HSE06 hybrid DFT predicts that Te substituting for Sb (8-fold site) in NaInSb (P1) (1 in 12) has a calculated largest energy gap near the Fermi level of 0.207 eV and a calculated energy separation between the highest filled and lowest empty states of 0.000 eV. Measurements on undoped Ta2Sr2O7 (Cmcm) find a band gap of 4.6 eV. r2SCAN meta-GGA gives S_O (3-fold site) in Ta2Sr2O7 (C2/m) (sublattice concentration 1/21) (remark: doubtful: the cell isn't fully relaxed) a calculated largest energy gap near the Fermi level of 4.075 eV and a calculated energy separation between the highest filled and lowest empty states of 4.075 eV. AM05 gives P_As^× (site 1 of 5) in Ga6InP2As5 (Imm2) (supercell size: 28 atoms) a calculated largest energy gap near the Fermi level of 0.686 eV and a calculated energy separation between the highest filled and lowest empty states of 0.686 eV. In the lab, undoped CeKSiS4 (P21/m) shows an optical gap of 2.68 eV (powder, diffuse reflectance). GGA-PBEsol gives N_S (site 2 of 3) in CeKSiS4 (P21/m) (doped with 6.25% nitrogen) a calculated largest energy gap near the Fermi level of 1.369 eV and a calculated energy separation between the highest filled and lowest empty states of 0.000 eV. r²SCAN+D3(BJ) predicts that Y_La (site 1 of 2) in triclinic W2La2O9 (sublattice concentration 1/4) has a calculated largest energy gap near the Fermi level of 3.371 eV and a calculated energy separation between the highest filled and lowest empty states of 3.371 eV. Experiment gives undoped Li3PO4 (γ, Pnma) a band gap of 8.0 eV (single crystal). HSE06 hybrid DFT predicts that Br_O (site 3 of 3) in beta-Li3PO4 (sublattice concentration 1/16) has a calculated largest energy gap near the Fermi level of 3.002 eV, a calculated energy separation between the highest filled and lowest empty states of 2.216 eV, a total magnetic moment per cell of 1 Bohr magnetons and a highest spin moment of any atom of 0.284 Bohr magnetons. HSE06 hybrid DFT predicts that Si_Ge in Sr2GeO4 (Fddd) (sublattice concentration 1/4) has a calculated largest energy gap near the Fermi level of 5.276 eV and a calculated energy separation between the highest filled and lowest empty states of 5.276 eV. In the lab, undoped TiBaO3 (tetragonal, P4mm) shows a band gap of 3.26 eV (298 K). HSE06 hybrid DFT gives Cr_Ti in rhombohedral TiBaO3 (R3m) (doped with 25% chromium) (remark: doubtful) a calculated largest energy gap near the Fermi level of 2.529 eV. As measured, undoped In2O3 (cubic, Ia-3) has a band gap of 2.8 eV. DD-RSH-CAM gives Gd substituting for In (site 2 of 2) in bixbyite In2O3 (Ia-3) (1 in 16) a calculated largest energy gap near the Fermi level of 3.825 eV, a calculated energy separation between the highest filled and lowest empty states of 3.825 eV, a total magnetic moment per cell of 7 Bohr magnetons and a highest spin moment of any atom of 6.922 Bohr magnetons. HSE06 hybrid DFT predicts that AlGa6TiAs8 (P1) (two solute atoms near each other) has a calculated largest energy gap near the Fermi level of 0.870 eV, a calculated energy separation between the highest filled and lowest empty states of 0.870 eV, a total magnetic moment per cell of 2 Bohr magnetons and a highest spin moment of any atom of 0.900 Bohr magnetons. HSE06 hybrid DFT gives ZnCd6Se3Te4 (P1) a calculated largest energy gap near the Fermi level of 1.370 eV and a calculated energy separation between the highest filled and lowest empty states of 1.370 eV. HSE06 hybrid DFT gives Sb_Sn (site 1 of 3) in Sn3HfO8 (Cm) (sublattice concentration 1/9) a calculated largest energy gap near the Fermi level of 3.535 eV and a calculated energy separation between the highest filled and lowest empty states of 0.000 eV.